{"formula": "vacancy-ordered double perovskite Rb₂SnCl₆", "xc": "GGA-PBEsol", "theoretical minimum vertical band gap [eV]": 2.438, "lab value": "optical gap = 4.42 eV (powder, diffuse reflectance)"}
{"formula": "orthorhombic hafnium titanium carbide (Hf₂TiC₃)", "sg": "Immm", "xc": "GGA-PBEsol", "DOS within ~0.4 eV of EF [states/eV per atom]": 0.158, "directionally averaged bare plasma frequency [eV]": 3.491, "product of resistivity and electron mean free path, averaged over directions [10⁻¹⁶ Ω m²]": 26.03, "mixing energy relative to TiC and HfC in the Fm3̄m structure [meV/atom]": 47.01}
{"formula": "cubic palladium telluride (PdTe₂)", "sg": "Pa3̄", "case": "(111) face, film thickness 7.6 Å", "xc": "GGA-PBEsol", "average nearest-neighbour interatomic distance [Å]": 2.635, "slab thickness between the outermost nuclei [Å]": 6.217, "minimum nearest-neighbour distance [Å]": 2.600}
{"formula": "monoclinic Co₃Al₄ intermetallic", "sg": "C2/m", "case": "(110) face, film thickness 10.9 Å", "xc": "GGA-PBEsol", "DOS within ~0.2 eV of EF [states/eV per atom]": 1.000}
{"formula": "trigonal CdH₂O₂", "sg": "P3̄m1", "case": "atomically thin sheet, 4-layer stack", "xc": "optB88-vdW", "theoretical minimum vertical band gap [eV]": 1.871}
{"formula": "SbRhS₄", "case": "atomically thin sheet", "xc": "r2SCAN+D3(BJ)-ATM", "ionization potential [eV]": 5.93}
{"formula": "orthorhombic iron cobalt boride (FeCoB)", "sg": "Fmmm", "case": "(110) face, film thickness 5.3 Å", "xc": "GGA-PBE", "net magnetization [μ_B/atom]": 1.04}
{"formula": "trigonal CaMg₂Bi₂ intermetallic", "sg": "P3̄m1", "case": "(112̄0) face, film thickness 9.6 Å", "xc": "HSE", "conduction band minimum below the vacuum level [eV]": 3.31}
{"formula": "hexagonal molybdenum chromium nitride (Mo₃CrN₄)", "sg": "P6̄m2", "xc": "PET-OMat-S (machine-learned potential)", "Voigt–Reuss–Hill shear modulus [GPa]": 188.7, "Young's modulus (Voigt–Reuss–Hill average) [GPa]": 473.3, "second-order elastic constant C11 [GPa]": 528.0, "second-order elastic constant C12 [GPa]": 196.8, "second-order elastic constant C13 [GPa]": 180.8, "second-order elastic constant C33 [GPa]": 745.2}
{"formula": "trigonal bismuth aluminum sulfide (BiAlS₃)", "sg": "P3m1", "case": "atomically thin sheet, 1L nanosheet", "xc": "MACE-MPA-0+D3(BJ) (machine-learned potential)", "cleaving energy [J/m²]": 0.29}
{"formula": "MoSTe", "sg": "R3m", "case": "sheet, 2 layers", "xc": "r²SCAN", "remark": "doubtful", "conduction band minimum below the vacuum level [eV]": 3.28}
{"formula": "wurtzite MgSe", "xc": "GGA-PBEsol", "theoretical minimum vertical band gap [eV]": 2.524, "lab value": "MgSe (zinc blende, F-43m): band gap = 4.05 eV (300 K)"}
{"formula": "rhombohedral LaYGeI₂", "sg": "R3m", "case": "atomically thin sheet, 1L nanosheet", "xc": "PBE+D3(BJ)", "cleaving energy [J/m²]": 0.25}
{"formula": "(110)-oriented Mo surface", "case": "film thickness 11.2 Å", "xc": "optB86b-vdW", "remark": "doubtful: it includes the strain energy of another functional's geometry", "surface energy γ [J/m²]": 3.21, "lab value": "Mo (bcc, Im-3m): mean surface energy = 2.2 J/m²"}
{"formula": "AlGaPAs", "sg": "R3m", "xc": "PBE+D3(BJ)", "theoretical bandgap [eV]": 1.23}
{"formula": "TaNb3S8", "case": "sheet", "xc": "GGA-PBEsol", "remark": "doubtful", "DOS within ~0.4 eV of EF [states/eV per atom]": 0.625}
{"formula": "cubic rubidium potassium chromium fluoride (Rb₂KCrF₆)", "sg": "Fm3̄m", "case": "(110) face, film thickness 12.7 Å", "xc": "MACE-MPA-0 (machine-learned potential)", "surface energy γ [J/m²]": 0.39}
{"formula": "alpha-GeSe", "case": "atomically thin sheet, 2-layer stack", "xc": "rev-vdW-DF2", "theoretical minimum vertical band gap [eV]": 1.008, "lab value": "GeSe (Pnma): smallest direct gap = 1.52 eV (nanostructure, 4 layers, diffuse reflectance)"}
{"formula": "tetragonal RhCuAl₄ intermetallic", "sg": "I422", "case": "Ni substituting for Rh, 1-in-4 replacement", "xc": "GGA-PBEsol", "energy of substitution [eV]": 0.76}
{"formula": "hexagonal ordered Hf₀.₅Zr₀.₅N", "sg": "P6̄m2", "xc": "AM05", "DOS within ~0.2 eV of EF [states/eV per atom]": 0.281}
{"formula": "palladium platinum telluride (Pd₃PtTe₄)", "case": "slab model of the (101̄0) surface, film thickness ~7 Å", "xc": "GGA-PBEsol", "DOS within ~0.2 eV of EF [states/eV per atom]": 0.488}
{"formula": "LaPdGa3", "sg": "I-4m2", "case": "(100) surface, 8.5 Å film", "xc": "DFT-LDA", "average nearest-neighbour interatomic distance [Å]": 2.592, "slab thickness between the outermost nuclei [Å]": 7.040, "minimum nearest-neighbour distance [Å]": 2.443}
{"formula": "spinel CdIn2O4", "sg": "Fd-3m", "case": "neutral O vacancy, 28-atom cell", "xc": "PBE+D3(BJ)", "theoretical energy of the lowest unoccupied state relative to the highest occupied state [eV]": 0.163}
{"formula": "rhombohedral yttrium aluminum nitride (YAlN₂)", "sg": "R3̄m", "case": "Zn substituting for Y, 1-in-7 replacement", "xc": "GGA-PBEsol", "energy of substitution [eV]": 4.01}